Simulation summary

We ran hybrid DFT (HSE06) on S substituting for Se (site 1 of 2) in Cu3Ga3Se2Te4 (Cc) (1 in 4) and found that its calculated width of the largest electronic gap close to E_F is 1.099 eV and its calculated electronic gap between occupied and empty levels is 1.099 eV.
We ran M08-SO on Al substituting for Cu in chalcopyrite CuBSe2 (I-42d) (1 in 10) (remark: doubtful: the moment doesn't fit the electron count, so bands are partly filled on this k-mesh) and found that its calculated width of the largest electronic gap close to E_F is 2.413 eV, its calculated electronic gap between occupied and empty levels is 0.000 eV, its net spin magnetisation per cell is 1.25 Bohr magnetons and its largest single-site spin moment (m_max) is 0.208 Bohr magnetons.
Experimentally, MoSe2 (P63/mmc) has a band gap of 1.1 eV (indirect). We ran SCAN+rVV10 on 2H-MoSe2 and found that its calculated width of the largest electronic gap close to E_F is 0.968 eV and its calculated electronic gap between occupied and empty levels is 0.968 eV.
We ran AM05 on the point defect Ge_P in KNa2Au3P2 (R-3m, No. 166) (substituted fraction x = 1/16) and found that its calculated width of the largest electronic gap close to E_F is 0.301 eV and its calculated electronic gap between occupied and empty levels is 0.000 eV.
When Cs5HBr4 (Fmmm, No. 69) is calculated with vdW-DF, the calculated width of the largest electronic gap close to E_F is 2.892 eV and the calculated electronic gap between occupied and empty levels is 2.892 eV.
We ran HISS on MgCdSe2 (Cm, No. 8) and found that its calculated width of the largest electronic gap close to E_F is 2.841 eV and its calculated electronic gap between occupied and empty levels is 2.841 eV.
Experimentally, HgS (P3221) has a band gap of 2.0 eV. We ran DSH on cinnabar (HgS) (P3221, No. 154) and found that its calculated width of the largest electronic gap close to E_F is 2.442 eV and its calculated electronic gap between occupied and empty levels is 2.442 eV.
We ran DFT (PBEsol) on the point defect Ge_Al in Sr4Al6O12S (I-43m, No. 217) (substituted fraction x = 1/12) and found that its calculated width of the largest electronic gap close to E_F is 2.932 eV and its calculated electronic gap between occupied and empty levels is 0.000 eV.
We ran r2SCAN+rVV10 on KNa2PO3S (Cm, No. 8) and found that its calculated width of the largest electronic gap close to E_F is 4.704 eV and its calculated electronic gap between occupied and empty levels is 4.704 eV.
We ran rVV10 on Zn4SeTe3 (P-43m, No. 215) and found that its calculated width of the largest electronic gap close to E_F is 0.829 eV and its calculated electronic gap between occupied and empty levels is 0.829 eV.
When the point defect Se_S (next to 1 S) in BaPd2S4 (P21/m, No. 11) (substituted fraction x = 1/32) is calculated with hybrid DFT (HSE06), the calculated width of the largest electronic gap close to E_F is 1.821 eV and the calculated electronic gap between occupied and empty levels is 1.821 eV.
As measured, undoped BeO (P63mc) has a band gap of 10.6 eV. We ran TASK on the point defect P_O in alpha-BeO (substituted fraction x = 1/36) and found that its calculated width of the largest electronic gap close to E_F is 6.184 eV and its calculated electronic gap between occupied and empty levels is 0.000 eV.
We ran r2SCAN+D3(BJ)-ATM on Ga7PAs6 (R3m, No. 160) and found that its calculated width of the largest electronic gap close to E_F is 1.173 eV and its calculated electronic gap between occupied and empty levels is 1.173 eV.
When an ultrathin sheet of Sn2NiF6 is calculated with HSE12, the calculated width of the largest electronic gap close to E_F is 5.544 eV, the calculated electronic gap between occupied and empty levels is 5.544 eV and the largest single-site spin moment (m_max) is 1.808 Bohr magnetons.
In the lab, Ba2BiTaO6 (R-3) shows a band gap of 3.2 eV (film, 40 nm, optical absorption). When W substituting for Ba in Ba2BiTaO6 (R-3) (1 in 6) is calculated with HLE17 (remark: doubtful), the calculated width of the largest electronic gap close to E_F is 1.251 eV.
Experimentally, Cu2ZnGeSe4 (phase not stated) has a band gap of 1.63 eV (direct). We ran hybrid DFT (HSE06) on stannite Cu2ZnGeSe4 (I-42m, No. 121) (remark: doubtful) and found that its calculated width of the largest electronic gap close to E_F is 0.830 eV.